Simulation summary

Experiment gives Mo2N (I41/amd) a formation enthalpy of -81.89 kJ/mol, or -0.2829 eV/atom (powder, 298 K, combustion calorimetry). Within r²SCAN0, tetragonal Mo2N is found to have an energy of formation of -0.24 eV/atom.
As measured, Li2O (Fm-3m) has a = 4.611 Å (anti-fluorite, 298 K). α-Li2O was studied in DFT (PBE), where its lattice constant a equals 4.629 Å.
Experimentally, Ba5Nb4O15 (P-3m1) has a band gap of 3.85 eV (layered perovskite). hexagonal perovskite Ba5Nb4O15 was studied in B3LYP, where its calculated band gap equals 4.52 eV.
As measured, FeGa3 (P42/mnm) has a = 6.26, c = 6.58 Å (diffraction). tetragonal FeGa3 (space group P42/mnm) was studied in DFT (PBEsol), where its lattice constant a equals 6.176 Å and its lattice constant c equals 6.459 Å.
In experiments on CaMoO4 (I41/a), the highest zone-centre phonon is 877 cm⁻¹ (Raman spectroscopy). Within r²SCAN, harmonic, scheelite-type CaMoO4 (space group I41/a) (remark: without LO-TO splitting) is found to have a top optical phonon of 895 cm-1.
trigonal CsTa3O6(SeO3)2 (space group P-3m1) was studied in r²SCANh, where its energy of formation equals -2.32 eV/atom.
When RbPb2Cl5 (P21/c) is measured, the band gap is 4.83 eV (monoclinic). Within G₀W₀@PBE, RbPb2Cl5 (space group P21/c) (on the r2SCAN+rVV10 structure) is found to have a calculated band gap of 5.33 eV.
As measured, GdNi (Cmcm) has an ordered moment of 0.12 μB (for Ni, roughly, spin and orbital parts together, opposite to the Gd moments, at 25 K, by x-ray magnetic circular dichroism, on a polycrystal). orthorhombic GdNi (space group Cmcm) was studied in HSE06 hybrid DFT, where its spin moment of Gd equals 7.16 μB and its spin moment of Ni equals 0.18 μB.
Measurements on Cr2O3 (R-3c) find a volume of 9.65 Å³/atom (diffraction). Within HSE06 hybrid DFT, rhombohedral Cr2O3 (space group R-3c) is found to have a volume of 9.6 Å³/atom.
When CoFe2O4 (Fd-3m) is measured, the bulk modulus is 185.7 GPa. Within vdW-DF2, inverse spinel CoFe2O4 (space group Imma) is found to have a bulk modulus of 163 GPa.
When GeSe (Pnma) is measured, the volume is 22.91 Å³/atom (diffraction). α-GeSe was studied in revPBE (remark: it relaxed far from the starting structure), where its volume equals 38.4 Å³/atom.
In experiments on Na3MoO4Cl (P4/nmm), a = 7.494, c = 5.341 Å (296 K, diffraction). Na3MoO4Cl (space group P4/nmm) was studied in LAK, where its lattice constant a equals 7.397 Å and its lattice constant c equals 5.259 Å.